First-principles data

Within hybrid DFT (HSE06), YMoO₃ [Pnma] (+1.2% uniaxial strain along [001]) (remark: not the ground state) is found to have a longest center-to-vertex distance in the Y coordination polyhedron of 2.808 Å and a mean transverse normal strain of -0.424 %. magnesium orthosilicate [P3̄m1] (+1% biaxial strain in the (0001) plane) was studied in DFT (PBEsol), where its total (electronic + ionic) dielectric constant equals 8.4. Experimentally, unstrained Mg2SiO4 (forsterite, orthorhombic, Pnma) has a static permittivity of 6.2. Cu2InCoSe4 [I-42m] was studied in DFT (r2SCAN) (remark: without LO-TO splitting), where its highest optical phonon frequency at Γ equals 259 1/cm. Within DFT (r2SCAN), Ni2SiO4 [Fd-3m] is found to have a V/N of 9.3 A^3/atom. Measurements on it find a volume of 9.30 Å³/atom (293 K, diffraction). Within DFT (PBEsol), Na₂GeMoN₄ [I4̄] (-0.8% uniaxial strain along [001]) is found to have a V/N of 14.1 A^3/atom. Within SevenNet-0 (machine-learned potential), La2CrMoO8 [C2] (+2% uniaxial strain along [001]) (remark: without LO-TO splitting) is found to have a highest optical phonon frequency at Γ of 796 1/cm. MnCo₅Pd₂ [I4/mmm] was studied in DFT (r2SCAN), where its heat of formation equals -0.04 eV/atom. BaSrMo₂O₈ [Pm] (+0.8% biaxial strain in the (100) plane) was studied in PET-OMAD-S (machine-learned potential), where its lowest Γ-point phonon frequency excluding acoustic modes (imaginary reported as negative) equals 37.83 1/cm. Within GFN1-xTB (tight binding), Ge3C [P3m1] (-0.8% biaxial strain in the (10-10) plane) is found to have a V/N of 18.4 A^3/atom. ScAl₂N₃ [Imm2] was studied in SCAN0, where its calculated lowest direct band-gap energy E_dir equals 4.745 eV. Within hybrid DFT (HSE06), CsAcSSe [R3m] is found to have a calculated E_gap of 3.56 eV. Sn5Si3 [Pm] was studied in MACE-MPA-0 (machine-learned potential), where its bulk modulus K equals 57 GPa. TaMoN₂ [Pmma] was studied in hybrid DFT (HSE06), where its electronic DOS in a window of about ±0.2 eV centered on the Fermi energy equals 0.371 states/eV per atom. K₂CdGeS₄ [C2] was studied in DFT (PBEsol), where its heat of formation equals -0.87 eV/atom. Within SG4, SrIrZn₂ [R3m] (-1.5% biaxial strain in the (0001) plane) is found to have a V/N of 21.2 A^3/atom. CdZn₅S₄Se₂ [P3m1] (at 1 GPa) was studied in DFT (PBEsol), where its lowest Γ-point phonon frequency excluding acoustic modes (imaginary reported as negative) equals 30.51 1/cm, its average ε∞ equals 6.563 and its long-wavelength refractive index n∞ averaged over polarisation directions equals 2.562.